Task: estimate the vdW-DF-cx result for ZrVSiGe (space group Pmm2, No. 25) (under biaxial strain of +2.4% in the (001) plane).
Answer: calculated electronic band gap 0.00 eV

Task: estimate the PW91 result for BaSrRu2O6 (space group Imm2, No. 44) (remark: doubtful: it includes the strain energy of another functional's geometry).
Answer: E_f -2.00 eV per atom

Task: estimate the LDA result for In3GaSe2S2 (space group P3m1) (-2.4% biaxial strain in the (0001) plane).
Answer: me* 0.12 m₀

Task: estimate the GFN1-xTB (tight binding) result for InGaN2 (space group P3m1, No. 156) (under biaxial strain of +2% in the (10-10) plane).
Answer: mean atomic volume 15.3 Å3/atom

Task: estimate the PBEsol result for SiGe5N8 (space group Pm, No. 6) (under biaxial strain of -2.4% in the (001) plane).
Answer: me* 0.30 m₀

Task: estimate the PBE result for NbSiC2 (space group Ima2, No. 46).
Answer: volumetric mass density 4.849 g/cc, average nearest-neighbour interatomic distance 1.956 angstrom, a-axis lattice constant 6.503 angstrom, lattice constant b 6.684 angstrom and length of lattice vector c 9.141 angstrom

Task: estimate the PBEsol result for HfTiN2 (space group Cm).
Answer: E_f -1.94 eV per atom

Task: estimate the PBE result for Mg2TiGeO6 (space group R3, No. 146) (under biaxial strain of -0.8% in the (0001) plane).
Answer: mean atomic volume 10.2 Å3/atom

Q: What does LDA give for SnBi2Se2Te2 (space group R3m, No. 160) (remark: without LO-TO splitting)?
A: The top zone-centre optical mode is 166 cm-1.

Q: What does PBE give for ScBN2 (space group P3m1, No. 156) (P = 4 GPa)?
A: The mean atomic volume is 10.0 Å3/atom.

Q: What does HSE06@PBE give for CdZnCl2Br2 (space group Cm, No. 8)?
A: The calculated smallest direct gap is 4.491 eV.

In experiments on unstrained Sb2SeTe2 (R-3m), the band gap is 0.34 eV (296 K, optical transmission).
Task: estimate the B3LYP result for tetradymite-type Sb2SeTe2 (space group R-3m) (+2.25% uniaxial strain along [11-20]) (remark: doubtful: the step to a band edge, which was taken from another method's bands, may not hold here).
Answer: calculated electronic band gap 0.00 eV

Task: estimate the PBEsol result for Na2OsS4 (space group P-62m, No. 189) (remark: doubtful: it includes the strain energy of another functional's geometry).
Answer: E_f -0.43 eV per atom

Experiment gives Sb2Te3 (R-3m) a = 4.25 Å and a density of 6.5 g/cm³ (rhombohedral).
Q: What does PBE+D3(BJ) give for Sb2Te3 (space group R-3m, No. 166)?
A: The a-axis lattice constant is 4.275 angstrom, the length of lattice vector c is 29.85 angstrom, the volumetric mass density is 6.604 g/cc and the average nearest-neighbour interatomic distance is 3.034 angstrom.

Task: estimate the PBE result for a sheet of HfSSe (remark: without LO-TO splitting).
Answer: top zone-centre optical mode 302 cm-1

Task: estimate the rVV10 result for Ru2Cl3Br3 (space group Amm2, No. 38) (under biaxial strain of +1.6% in the (001) plane).
Answer: a-axis lattice constant 5.906 angstrom, lattice constant b 10.98 angstrom, length of lattice vector c 6.193 angstrom, volumetric mass density 4.534 g/cc, average nearest-neighbour interatomic distance 2.456 angstrom and shortest Ru–neighbor distance in the first coordination shell 2.415 angstrom

Q: What does PBE give for Ba4CdO5 (space group I4/mmm, No. 139)?
A: The me* is 0.49 m₀.

Task: estimate the PBE+U result for V3AgO6 (space group P2).
Answer: largest local spin magnetic moment μ_spin 1.850 Bohr magnetons

Task: estimate the r2SCAN result for KLaHfZrO6 (space group I-4, No. 82).
Answer: E_f -3.58 eV per atom

Q: What does MACE-MPA-0 (machine-learned potential) give for Hf2Si3C5 (space group R3m, No. 160)?
A: The lowest zone-center optical phonon frequency (negative if imaginary) is -31.42 cm-1.

Task: estimate the PET-MAD-S 1.6 (machine-learned potential) result for HfTa2NbN4 (space group Cmmm, No. 65).
Answer: lowest zone-center optical phonon frequency (negative if imaginary) -260.4 cm-1

As measured, Mn (α) has an ordered moment of 1.9 μB (for Mn, site I).
Task: estimate the optB86b-vdW result for Mn (space group Im-3m, No. 229) (remark: not the ground state).
Answer: electronic density of states near the Fermi level (within about 0.2 eV) 2.043 states/eV per atom, average electron speed at the Fermi level 2.846 10⁵ m/s, spin polarisation in the vicinity of the Fermi level 37.40 % and largest local spin magnetic moment μ_spin 0.644 Bohr magnetons

Task: estimate the PBEsol result for B3PSb2 (space group P3m1, No. 156) ((0001)-plane biaxial strain: +2%, cell clamped out of plane).
Answer: me* 0.37 m₀

Task: estimate the r2SCAN result for α-LiBi.
Answer: mean atomic volume 24.1 Å3/atom

Q: What does PBEsol give for NbCoCu (space group Imma, No. 74)?
A: The a-axis lattice constant is 4.673 angstrom, the lattice constant b is 4.842 angstrom, the length of lattice vector c is 6.755 angstrom, the volumetric mass density is 9.359 g/cc, the average nearest-neighbour interatomic distance is 2.496 angstrom and the shortest Cu–neighbor distance in the first coordination shell is 2.337 angstrom.

Q: What does TPSS give for Cu2IrGa (space group Fm-3m, No. 225) (P = 15 GPa)?
A: The electronic density of states near the Fermi level (within about 0.2 eV) is 0.415 states/eV per atom and the average electron speed at the Fermi level is 7.243 10⁵ m/s.

Q: What does LAK give for a sheet of Sn2Se3S (remark: doubtful: it includes the strain energy of another functional's geometry)?
A: The E_f is -0.35 eV per atom.

Q: What does r2SCAN give for L10 NiCu (space group P4/mmm) (remark: doubtful)?
A: The electronic density of states near the Fermi level (within about 0.2 eV) is 1.029 states/eV per atom.

Q: What does PET-MAD-S 1.6 (machine-learned potential) give for Cs2AuAsBr6 (space group Fm-3m)?
A: The mean atomic volume is 32.6 Å3/atom.

Q: What does PET-MAD-S 1.6 (machine-learned potential) give for PtNi3GeSi3 (space group Pm, No. 6) (under biaxial strain of +1.5% in the (010) plane)?
A: The strain energy Es is 2.989 meV per atom and the mean in-plane stress σ∥ (positive = tensile) is 2.507 GPa.

Q: What does rev-vdW-DF2 give for BaCdAsF (space group P4/nmm, No. 129)?
A: The me* is 0.23 m₀.

Q: What does HSEsol give for VCuBr2F (space group P2/m, No. 10)?
A: The largest local spin magnetic moment μ_spin is 2.676 Bohr magnetons.